Calculated properties

formula  space group  system  functional  remark  formation enthalpy [eV/atom]  experiment
MnCr₂  P3̄m1, no. 164  -  MACE-MPA-0 (machine-learned potential)  -  0.02  -
Mg2Mo3O8  P63mc  -  LAK  doubtful: it includes the strain energy of another functional's geometry  -2.44  -
Cs₂SO₃  P3̄m1, no. 164  -  r2SCAN meta-GGA  -  -1.88  Cs2SO3 (phase not stated): formation enthalpy -1134.7 kJ/mol (single crystal, 298 K)
ordered Cd₀.₈Zn₀.₂O  R3m, no. 160  -  HSE06 hybrid DFT  doubtful: it includes the strain energy of another functional's geometry  -1.08  -
Al₂Pt₃Sc  P6₃/mmc, no. 194  -  GAM  doubtful: it includes the strain energy of another functional's geometry  -0.82  -
In₄Co  Pm3̄m, no. 221  -  LAK  -  0.12  -
VMoTe₄  Cm, no. 8  two-dimensional crystal, 1L nanosheet  DFT-LDA  doubtful: it includes the strain energy of another functional's geometry  -0.23  -
MnFe3Pt2Al6  I4mm  -  r2SCAN meta-GGA  doubtful: it relaxed to a cell whose proportions differ from the given one's by over 8%  -0.50  -
ordered Pb₃SnTe₁.₅S₀.₅Se₂  Cm, no. 8  -  SevenNet-0 (machine-learned potential)  -  -0.48  -
Ti₄Hf₃C₇  R3̄m, no. 166  -  PET-MAD-S 1.6 (machine-learned potential)  -  -1.05  -
SnAg₅Sc₆  Immm, no. 71  -  r²SCAN+D3(BJ)  -  -0.38  -
Ti₅N  C2/c, no. 15  -  HSE06 hybrid DFT  doubtful: it includes the strain energy of another functional's geometry  -0.72  -
Ti₂Zr₂C₃  C2/m, no. 12  -  vdW-DF3-opt1  doubtful: it includes the strain energy of another functional's geometry  -0.91  -
ordered In₀.₂Ga₀.₈Sb  Imm2, no. 44  -  DFT-LDA  -  -0.13  -
GaRh₂YSi  P4/nmm, no. 129  -  AM05  doubtful: it includes the strain energy of another functional's geometry  -1.00  -
Mn3Ir  Pm-3m  -  rev-vdW-DF2  doubtful: it includes the strain energy of another functional's geometry  -0.08  -
La₂Sb  P4/nmm, no. 129  -  r²SCAN+SOC  doubtful: it includes the strain energy of another functional's geometry  -1.04  La2Sb (I4/mmm): formation enthalpy -293.8 kJ/mol (300 K, direct-reaction isoperibol calorimetry)
beta-tridymite SiO2  P63/mmc  -  SevenNet-l3i5+D3(BJ) (machine-learned potential)  -  -2.78  SiO2 (phase not stated): formation enthalpy -911 kJ/mol
Ag₂Au  Immm, no. 71  -  HSE06 hybrid DFT  doubtful: it includes the strain energy of another functional's geometry  -0.05  -
TaBa₂S₂Se₂  I4/mmm, no. 139  -  PET-MAD-S 1.6 (machine-learned potential)  -  -1.91  -
Sc8Ir4ZnIn  C2/m  -  r2SCAN meta-GGA  -  -0.83  -
HfFr₄Te₄  I4̄2m, no. 121  -  r2SCAN meta-GGA  -  -1.22  -
BiSnAuAg₄Sb  I2₁2₁2₁, no. 24  -  DFT (PBEsol)  -  0.06  -
ordered Cd₀.₅Hg₀.₅S  R3m, no. 160  -  DFT (PBEsol)  -  -0.40  -
Ti₄Hf₃CN₆  R3m, no. 160  -  r2SCAN meta-GGA  -  -1.79  -
ZnMg₅Ge₃O₁₂  P1, no. 1  -  PBEsol+D3(BJ)  doubtful: it includes the strain energy of another functional's geometry  -2.19  -
La₄PS₃  I4/mmm, no. 139  -  SevenNet-l3i5 (machine-learned potential)  -  -2.07  -
GaRu₃NiY₄  Cm, no. 8  -  r2SCAN meta-GGA  -  -0.44  -
ordered PtSe₁.₄Te₀.₆  Cm, no. 8  two-dimensional crystal, 1L nanosheet  mBEEF  doubtful: it includes the strain energy of another functional's geometry  -0.42  -
AlCd₂CuSe₄  I4̄, no. 82  -  DFT (PBEsol)  -  -0.57  -
Co₅Ta  Cmmm, no. 65  -  r²SCAN+rVV10  -  -0.03  -
Cu₂AgPd₃  P3̄m1, no. 164  -  PET-OMAD-S (machine-learned potential)  -  -0.06  -